Simulation summary

1. CrLiS2 (space group P-3m1, #164), on the lattice of LiCrSe2: HSE06 magnetic moment 0.75 Bohr magnetons per atom
2. C10H12Br2CuN4O2 (space group P-1, #2): LDA magnetic moment 0.03 Bohr magnetons per atom
3. HfCrRuAl (space group F-43m), spins tetrahedral: r2SCAN magnetic moment 0.00 Bohr magnetons per atom
4. MnNiGe (space group P63/mmc), spins up-down-up-down: r2SCAN magnetic moment 0.00 Bohr magnetons per atom
5. CoOF (space group P41212), spins up-up-down-down: mTASK magnetic moment 0.00 Bohr magnetons per atom
6. UBiTe (space group P4/nmm), +3% biaxial strain in the (001) plane: PBEsol+SOC magnetic moment 0.74 Bohr magnetons per atom; vs lab value: unstrained UBiTe (P4/nmm): saturation moment per atom 0.7333 μB (single crystal, along c, 2 K, VSM magnetisation against field)
7. In3AlRh2Cu2Fe4Hf4 (space group Fmm2, #42): PBEsol magnetic moment 0.00 Bohr magnetons per atom
8. Pt9MnTa2 (space group P4/mmm, #123), on the lattice of Zr2MnPt9: HSE06 magnetic moment 0.42 Bohr magnetons per atom
9. Ni4PtCo2Mn (space group P4/mmm, #123): LDA magnetic moment 0.95 Bohr magnetons per atom
10. MnP2 (space group P6/mmm, #191): HSE06 (remark: not the ground state) magnetic moment 0.00 Bohr magnetons per atom
11. VTiO4 (space group I-4m2, #119), on the lattice of TiNbO4: LDA magnetic moment 0.17 Bohr magnetons per atom
12. Re3S3Se2Te (space group P3m1, #156): LDA magnetic moment 0.00 Bohr magnetons per atom
13. Mn8PtPdCo2 (space group C2/m, #12): HSE06 (remark: doubtful: the cell isn't fully relaxed) magnetic moment 3.23 Bohr magnetons per atom
14. FeCuF4 (space group Pbcn, #60): r2SCAN magnetic moment 0.00 Bohr magnetons per atom
15. NiTl2Cl5 (space group I4mm, #107): HSE06 magnetic moment 0.12 Bohr magnetons per atom
16. PdNi2Pt4Fe (space group Pm, #6), on the lattice of FeCo4Ni2Pd: LDA magnetic moment 0.55 Bohr magnetons per atom
17. NiIrMnTi (space group P42/mmc, #131), on the lattice of TiMnIrRu: PBEsol magnetic moment 0.97 Bohr magnetons per atom
18. PrSCl (space group P4/nmm, #129): LC-ωPBE magnetic moment 0.67 Bohr magnetons per atom
19. Pd3FePt4 (space group P4/mmm): HISS magnetic moment 0.22 Bohr magnetons per atom
20. Mn2O3 (space group R-3, #148), -1% biaxial strain in the (0001) plane: HSE06 magnetic moment 1.60 Bohr magnetons per atom
21. V3SSe5 (space group Cm, #8): r2SCAN+D3(BJ) magnetic moment 0.33 Bohr magnetons per atom
22. Fe6N (space group P-31m): r2SCAN magnetic moment 2.36 Bohr magnetons per atom
23. CrZnO2 (space group R-3m): LDA magnetic moment 0.65 Bohr magnetons per atom
24. Co2Ir3Mo (space group P-6m2, #187), on the lattice of MoCu3Co2: PBEsol+SOC magnetic moment 0.54 Bohr magnetons per atom